Simulation summary

trigonal Cd3 Hf1 Rh8 (P3m1) / MACE-MPA-0 (machine-learned potential) / bulk modulus 153 GPa
TaNbRu2Cu4 (Pmm2) / r²SCAN / longest distance from Ta to its first shell of neighbours 2.726 Å
trigonal Ge3 S1 Se3 Te2 (P3m1) / optB88-vdW / density of states within about 0.2 eV of the Fermi level 0.487 states/eV per atom
cubic Co1 Fe1 Ga1 V1 (F-43m), +1.6% uniaxial strain parallel to [001] / DFT-LDA (remark: doubtful: the smearing may have much effect on the result) / density of states within about 0.2 eV of the Fermi level 1.233 states/eV per atom / spin polarisation near the Fermi level 22.64 % / largest spin moment on one atom 0.260 μB
tetragonal Ba2 H2 S1 (I4/mmm) / LAK / formation energy -1.30 eV per atom
tetragonal La2 Mn1 Ni3 Si4 (P-4m2), using the La2Ni3MnGe4 cell parameters / PBEsol+DMFT / theoretical band gap 0.00 eV
monoclinic Cd3 Te5 Zn2 (Cm) / GGA-PBEsol / hole mass (harmonic mean over directions) 0.164 m_e
Pb3RuFe2O9 (P4/mmm) / r²SCAN (remark: doubtful) / volume 12.0 Å³ per atom
thiourea (CH4N2S) (Pnma), 4 GPa / r2SCAN+D3(BJ) / volume 8.7 Å³ per atom; vs observed: CH4N2S (Pnma) at ambient pressure: volume 11.27 Å³/atom (diffraction)
monoclinic Hg1 Mg1 S2 Se2 Zn2 (Cm) / r²SCAN / volume 23.5 Å³ per atom
trigonal Nb2 Pt1 S10 Sn2 (P-3m1), 6 GPa / r2SCAN+D3(BJ) / volume 18.6 Å³ per atom
tetragonal Cd1 Pb4 S3 Se2 (I4/mmm), +1.2% uniaxial strain parallel to [001] / evGW0@r2SCAN / theoretical band gap 1.00 eV
orthorhombic Ag5 Al6 (Immm) / PBEsol+SOC / density of states within about 0.4 eV of the Fermi level 0.336 states/eV per atom
A15 Mo3Ge (Pm-3n), at 1.5 GPa / MACE-MPA-0 (machine-learned potential) / volume 15.2 Å³ per atom
trigonal C8 Si7 W1 (P3m1) / DFT-LDA / theoretical band gap 0.00 eV
rhombohedral Pb7 Se3 Te4 (R-3m), R-3m site ordering, fraction of unlike pairs = 29% / GGA-PBEsol / theoretical smallest direct gap 0.457 eV
cubic Ni7 Re1 (Fm-3m) / LDA (VWN) / magnetic moment 0.08 μB per atom
Mg6MnO8 (Fm-3m), +1% uniaxial strain along [001] / HSE / magnetic moment 0.20 μB per atom
rhombohedral As4 Te3 (R-3m) / rev-vdW-DF2 / density of states within about 0.2 eV of the Fermi level 0.089 states/eV per atom
tetragonal Al3 In1 Rh4 (P4/mmm), (001) in-plane biaxial strain of -3% / GGA-PBEsol / volume 13.7 Å³ per atom
monoclinic Cr2 Nb1 O8 V1 (P2/m) / HSE / magnetic moment 0.50 μB per atom
trigonal Fe1 O6 Ru1 Sr1 (P312) / HLE16 / magnetic moment 0.67 μB per atom
orthorhombic Cu1 Fe2 Zr3 (Cmmm), (001) biaxial strain, ε∥ = +2%, ε⊥ = 0 / EAM (force field) / energy relative to the unstrained cell 10.91 meV/atom / mean in-plane stress, positive in tension 5.187 GPa
orthorhombic Co4 Ge1 Si1 Y2 (Amm2), non-spin-polarized / GGA-PBEsol / lattice constant a 3.804 Å / lattice constant b 3.884 Å / lattice constant c 16.48 Å / density 7.013 g/cm³ / mean distance to the nearest neighbour 2.412 Å